Calculated properties

compound & space group & case & method & remark & computed smallest direct gap [eV] & measured \\
\hline
Zn₅Se₃Te₂ & Imm2 & (1 0 0) slab, 6.2 Å film & HSE06@PBE & - & 2.729 & - \\
In₂SeS & P-3m1 & 2D sheet, 2 layers & PBE+D3 & - & 1.312 & - \\
TiS₃ & P2₁/m & 2D sheet, 1 layer & HSEsol & - & 1.102 & bulk TiS3 (P21/m): band gap 0.9 eV (77 K, photocurrent spectroscopy) \\
orthorhombic ZnGeN₂ & Pna2₁ & (1 0 0) slab, 5.4 Å film & HSE06@PBE & - & 2.911 & ZnGeN2 (Pna21): band gap 3.4 eV (vapor-liquid-solid grown, photoluminescence) \\
Bi2SbAsSeTe5 & Pm & - & PBE+D3(BJ) & doubtful: the gap is so narrow that the bands may be crossed or inverted & 0.048 & - \\
diamond-cubic Ge & - & (0 0 1) slab, 5.8 Å film, hydrogen-capped & r2SCAN & - & 2.344 & - \\
HgTe & - & (110) film, about 7 Å thick & r2SCAN & - & 0.931 & - \\
HfTi₂Si₃C₆ & Cm & (0 1 0) slab, 9.7 Å film & PBE & - & 0.838 & - \\
HfZrSn₂S₈ & Pm & 2D sheet, 2 layers & r2SCAN+D3(BJ) & - & 1.848 & - \\
In₂NP & P3m1 & (11-20) slab, 9.7 Å film & HSE03 & - & 0.668 & - \\
rocksalt LiCl & Fm-3m & (1 1 0) slab, 7.2 Å film & HSE06 & - & 6.273 & bulk LiCl (NaCl structure, Fm-3m): band gap 9.5 eV (approximate value) \\
AgBi₂S₃Br & P2₁/m & (0 1 0) slab, 10.0 Å film & HSE06@PBE & - & 2.129 & - \\